| Formula | Space group | Case | Method | Remark | Result | measured |
|---|---|---|---|---|---|---|
| NiCu | Cmmm | - | DFT (PBEsol) | - | mean atomic volume 11 Å³/atom | - |
| CaMgZnN2 | P2/c | - | DFT (PBE) | - | effective mass of electrons 0.18 m_0 | - |
| NbSi₃C₄ | P3m1 | - | GFN1-xTB (tight binding) | - | K0 172 GPa | - |
| Li₃Fe₃PdO₈ | R3̄m | - | DFT-LDA | doubtful: it includes the strain energy of another functional's geometry | E_form -1.6 eV atom⁻¹ | - |
| CdI2-type CoBr₂ | - | ferromagnetic | LDA (VWN) | - | computed energy band gap 0.0 eV | CoBr2 (P-3m1): band gap 3.0 eV (film, 1 layer, scanning tunnelling spectroscopy) |
| EuPd₃P | P4/nmm | - | PBE+U | - | maximum spin magnetic moment on a single atom 6.710 μB | - |
| MnNi₂P | Fm3̄m | - | r2SCAN meta-GGA | - | mean atomic volume 11 Å³/atom | - |
| zinc-blende GaN | F-43m | +2.4% uniaxial strain along [001], other dimensions held | GFN1-xTB (tight binding) | without LO-TO splitting | ω_max(Γ) 396 cm^-1 | unstrained GaN (F-43m): highest zone-centre phonon 552 cm⁻¹ |
| ordered SrZr₀.₅Ti₀.₅O₃ | I4/m | - | DFT (PBE) | - | mean atomic volume 13 Å³/atom | - |
| PdAu₂In₃ | Cmmm | - | DFT (PBE) | doubtful: it includes the strain energy of another functional's geometry | E_form -0.2 eV atom⁻¹ | - |
| Zr5TiN6 | P-3m1 | - | DFT-LDA | - | electronic density of states near the Fermi level (within about 0.4 eV) 0.343 states/eV per atom | - |
| PbSi₂N₄ | P2₁/m | - | PET-OMat-S (machine-learned potential) | - | mean atomic volume 13 Å³/atom | - |
| Pd2InAl3 | Fmm2 | - | DFT (PBEsol) | - | mean atomic volume 17 Å³/atom | - |
| Ga₃AsBi₂ | P3m1 | - | revPBE | - | mean atomic volume 32 Å³/atom | - |
| MoSSe | P6̄m2 | - | PBE+D3(BJ) | - | hole eff. mass (directional harmonic avg.) 0.790 m_0 | - |
| CsRbSiBrI₅ | Imm2 | - | DFT (PBEsol) | - | ρ 4.612 g/cc; mean NN distance 2.890 Å; lattice parameter along the a axis 7.887 Å; length of lattice vector b 7.928 Å; c-axis lattice parameter 11.07 Å; mean distance d_avg of the 6 nearest atoms from the Si site 2.626 Å | - |